- ilmenite NiTiO3 (R-3, rhombohedral), +3% uniaxial strain along [1-100]: HSE06 hybrid DFT (remark: not the ground state) a 5.121 Å, c 13.69 Å, mass density 5.060 g/cm³, avg. NN distance rNN 1.896 Å, d_min(Ni–first shell) 2.039 Å, d_max from Ni to its first coordination shell 2.141 Å; vs measured: unstrained NiTiO3 (hexagonal, R-3): density 5 g/cm³ (298 K); unstrained NiTiO3 (R-3): a = 5.03, c = 13.784 Å (295 K, powder X-ray diffraction)
- BaAg2TiF8 (P2/m), +0.75% biaxial strain in the (100) plane: r2SCAN meta-GGA a 4.497 Å, b 7.665 Å, c 5.550 Å, mass density 4.824 g/cm³, avg. NN distance rNN 2.106 Å, out-of-plane strain ε⊥ for the (100) orientation -0.560 %
- La2AgSi (Fm-3m, cubic): r2SCAN meta-GGA a 7.529 Å, mass density 6.440 g/cm³, avg. NN distance rNN 3.260 Å
- LaNiGe (P-6m2, hexagonal): r2SCAN meta-GGA a 4.129 Å, c 4.320 Å, mass density 7.033 g/cm³, avg. NN distance rNN 2.662 Å
- CsIF2 (P63/mmc): HSE06 hybrid DFT a 4.963 Å, mass density 3.606 g/cm³, avg. NN distance rNN 2.338 Å
- NbMoSe3Te (P3m1, trigonal), -1% biaxial strain in the (0001) plane: r2SCAN+D3(BJ) a 3.406 Å, c 13.16 Å, mass density 6.946 g/cm³, avg. NN distance rNN 2.588 Å, d_min(Mo–first shell) 2.533 Å, d_max from Mo to its first coordination shell 2.708 Å
- MgHfN2 (I41/amd): DFT (PBEsol) a 4.398 Å, c 9.083 Å, mass density 8.724 g/cm³, avg. NN distance rNN 2.184 Å
- V3Co2Ir (C2/m, monoclinic): r2SCAN meta-GGA a 7.970 Å, b 3.719 Å, c 5.134 Å, mass density 10.49 g/cm³, avg. NN distance rNN 2.489 Å, β angle of the conventional unit cell 105.5 °
- Ta9Sn2Pb (C2/m): DFT (PBEsol) a 9.775 Å, b 6.202 Å, c 7.406 Å, mass density 15.64 g/cm³, avg. NN distance rNN 2.874 Å, β angle of the conventional unit cell 101.3 °
- ordered In0.25Al0.75P0.75As0.25 (Amm2, orthorhombic), at 2 GPa: r2SCAN meta-GGA a 3.941 Å, b 7.915 Å, c 11.16 Å, mass density 3.470 g/cm³, avg. NN distance rNN 2.394 Å, d_min(As–first shell) 2.395 Å
- Ga5N2As3 (R3m), at 9 GPa: r2SCAN meta-GGA a 3.586 Å, c 44.48 Å, mass density 6.046 g/cm³, avg. NN distance rNN 2.125 Å, d_min(Ga–first shell) 1.909 Å, d_max from Ga to its first coordination shell 2.374 Å
- alpha-Zr2N2S, -1.6% uniaxial strain along [0001]: r2SCAN meta-GGA a 3.633 Å, c 6.335 Å, mass density 5.561 g/cm³, avg. NN distance rNN 2.277 Å, d_min(Zr–first shell) 2.143 Å, d_max from Zr to its first coordination shell 2.155 Å; vs measured: unstrained Zr2N2S (P-3m1): a = 3.605, c = 6.421 Å (powder, diffraction)